Computed values

crystal & space group & system & method & remark & result & observed \\
\hline
lanthanum titanium silicide (LaTi$_{3}$Si$_{4}$) & Pm & - & DFT-r2SCAN & - & electronic DOS in a window of about ±0.4 eV centered on the Fermi energy 0.543 states/eV per atom & - \\
Y-Au-Ag compound YAu$_{4}$Ag & F-43m & point defect V$_{\mathrm{Ag}}^{0}$, supercell size: 24 atoms & DFT-PBEsol & - & average outward breathing displacement of the defect's nearest neighbours 0.000 Å; maximum atomic displacement in the host lattice 0.008 Å & - \\
ordered W$_{0.5}$Mo$_{0.5}$S$_{2}$ & P-6m2 & vanadium substituting for tungsten, substituted fraction x = 1/4 & DFT-PBEsol & doubtful: it includes the strain energy of another functional's geometry & energy of substitution -0.08 eV & - \\
Li-Ag-Al compound Li$_{2}$AgAl & F-43m & point defect Al$_{\mathrm{Li}}^{0}$ (next to 4 Al and 4 Li), 32-atom cell, chemical potentials of the pure elements & DFT-PBEsol & - & energy of formation 0.05 eV & - \\
Al2CTe & R3m & (11-20) surface, 11.0 Å film & HSE06@PBE & - & theoretical energy band gap 1.35 eV & - \\
K-Ba compound KBa$_{3}$ & Fm-3m & - & PET-MAD-S 1.6 (machine-learned potential) & - & ΔH$_{mix}$ from the Im-3m end members K and Ba 109.4 meV/atom & - \\
ordered NaSbTe$_{1.5}$Se$_{0.5}$ & Pm & - & MACE-MPA-0+D3(BJ) (machine-learned potential) & - & average volume per atom 28.9 Å³/atom & - \\
tantalum sulfide (Ta$_{2}$S$_{5}$) & C2/m & sheet, 2 layers thick & DFT (LDA) & - & electron affinity (EA) 5.97 eV & - \\
Fe-Rh compound FeRh & - & (110) film, t ≈ 10 Å, outermost Fe atoms replaced with Mn & revPBE & - & theoretical energy band gap 0.00 eV & - \\
γ-InSe & R3m & sheet, 1L & DFT-r2SCAN & - & electron affinity (EA) 4.21 eV & InSe (layered, R3m): electron affinity 4.45 eV (few layers) \\
hafnium zirconium titanium nitride (HfZrTi$_{4}$N$_{6}$) & C2 & - & DFT-PBEsol & - & average distance d$_{avg}$ from Hf to the 6 nearest atoms 2.179 Å; average distance d$_{avg}$ from Zr to the 6 nearest atoms 2.208 Å & - \\
ordered In$_{0.5}$Al$_{0.5}$Sb & R3m & (11-20) surface, 9.1 Å thick film & HSE06@PBE & - & ionization energy 5.00 eV & - \\